Simulation summary

At the PET-OMat-S (machine-learned potential) level, NiAs-type BaO (P63/mmc) (-2.4% uniaxial strain along [1-100]) shows a mean atomic volume of 21.3 Å3/atom.
According to PET-OMat-S (machine-learned potential), Sr8PtAu (C2/m, #12) has a mean atomic volume of 47.3 Å3/atom.
At the SevenNet-0 (machine-learned potential) level, InAl3AsSb3 (Cm, #8) (+2% biaxial strain in the (001) plane) shows a mean atomic volume of 30.2 Å3/atom.
According to PET-OMAD-S (machine-learned potential), CdPbPAs (R3m, #160) has a mean atomic volume of 27.9 Å3/atom.
At the PBEsol level, ScAl2N3 (P3m1) shows a mean atomic volume of 11.7 Å3/atom.
At the r²SCAN level, Zr6ScGa2O3 (C2/m, #12) shows a mean atomic volume of 16.7 Å3/atom.
According to r²SCAN, ScRuNiIn (F-43m) has a mean atomic volume of 15.7 Å3/atom.
According to PET-OMAD-S (machine-learned potential), zinc-blende GaN (F-43m) has a mean atomic volume of 11.4 Å3/atom. In experiments on GaN (P63mc), the volume is 11.52 Å³/atom (diffraction).
According to MS2, K2MgZnAs2 (P-4m2, #115) has a mean atomic volume of 25.3 Å3/atom.
At the PBEsol level, TaNiAl2 (P4/mmm, #123) shows a mean atomic volume of 14.0 Å3/atom.
At the HSE06 level, Cu2TlAlS4 (I-42m, #121) shows a mean atomic volume of 20.4 Å3/atom.
At the HISS level, Al3InPAsSb2 (Amm2, #38) shows a mean atomic volume of 26.3 Å3/atom.
At the r²SCAN level, Cu2InGaTe4 (I-4, #82) (+1.5% biaxial strain in the (110) plane) shows a mean atomic volume of 29.4 Å3/atom.
At the PBEsol level, HfNbMo (Imma, #74) shows a mean atomic volume of 18.4 Å3/atom.
According to PBEsol, BaSr7Sn16 (Pm, #6) has a mean atomic volume of 31.0 Å3/atom.
At the r²SCAN level, LiFeF6 (R-3, #148) shows a mean atomic volume of 11.2 Å3/atom.
At the optB88-vdW level, Hf2ZrRh (P4/mmm, #123) shows a mean atomic volume of 19.8 Å3/atom.
At the rVV10 level, W2O2I5Br3 (P1, #1) shows a mean atomic volume of 29.8 Å3/atom.
At the HSE06 level, LuAgSSe (R-3m, #166) shows a mean atomic volume of 22.7 Å3/atom.
At the PBEsol level, CoNi4 (Immm) shows a mean atomic volume of 10.4 Å3/atom.
According to r²SCAN, In4AlAsSb4 (R3m, #160) has a mean atomic volume of 32.7 Å3/atom.
According to r2SCAN+SOC, M'-YTaO4 (P2/c) (-1% biaxial strain in the (010) plane) has a mean atomic volume of 12.1 Å3/atom. As measured, unstrained YTaO4 (P2/c) has a volume of 12.22 Å³/atom (diffraction).
At the PBEsol level, Hf5Ta3V4 (I4mm, #107) shows a mean atomic volume of 17.7 Å3/atom.
At the LDA level, zinc-blende InP (F-43m, #216) shows a mean atomic volume of 25.1 Å3/atom. Experimentally, it has a volume of 25.03 Å³/atom (diffraction).